Computed values

Compound  Symmetry  System  Method  Remark  Result  experiment
PdNi₃Ge₂Si₂  Pm  -2% (001) biaxial strain  DFT-PBE  -  average DOS within approximately ±0.2 eV of the Fermi level 0.336 states/eV per atom; strain-induced change in total energy 6.636 meV/atom; direction-averaged in-plane stress σip (positive for tension) -4.141 GPa  -
wurtzite AlAs  -  -  DFT-PBE  -  volume per atom 23.6 Å³ per atom  AlAs (F-43m): volume 22.67 Å³/atom (diffraction)
Pb₂SnZr₃O₉  P-3m1  -  DFT-PBE  -  calculated electronic band gap 2.25 eV  -
pyrite-type OsTe₂  -  -  PET-MAD-S 1.6 (machine-learned potential)  -  enthalpy of formation -0.14 eV per atom  -
Hf3S5Se  P3m1  -  r2SCAN+rVV10  -  calculated direct band gap 1.711 eV  Hf3S5Se (alloy, P-3m1): band gap 1.73 eV (300 K, optical absorption edge)
BN  P-6m2  +4.5% (0001) biaxial strain  r2SCAN+rVV10  doubtful  effective mass of electrons 0.80 m₀  -
BaTiO3  Amm2  -1.5% biaxial strain in the (010) plane  DFT-PBEsol  without LO-TO splitting  ω_max(Γ) 502 cm-1  unstrained BaTiO3 (Amm2): highest zone-centre phonon 532 cm⁻¹ (Raman scattering)
LiInHf₂O₆  R3  +2% uniaxial deformation along [0001]  WC  -  volume per atom 12.3 Å³ per atom  -
Pd₂AgSn₂  P3m1  -  SevenNet-l3i5 (machine-learned potential)  -  volume per atom 20.1 Å³ per atom  -
SnPbSi₂Ge₄  Fmm2  -4.5% (001) biaxial strain  DFT-PBEsol  -  volume per atom 24.1 Å³ per atom  -
TaNbCN  P3m1  +2.4% uniaxial deformation along [0001]  DFT-PBEsol  -  calculated electronic band gap 0.00 eV  -
La₂CdPb  Amm2  -  DFT-PBE  doubtful: the average over energy may be far from the value at the Fermi level itself, and can even change the other way  average DOS within approximately ±0.2 eV of the Fermi level 1.381 states/eV per atom  -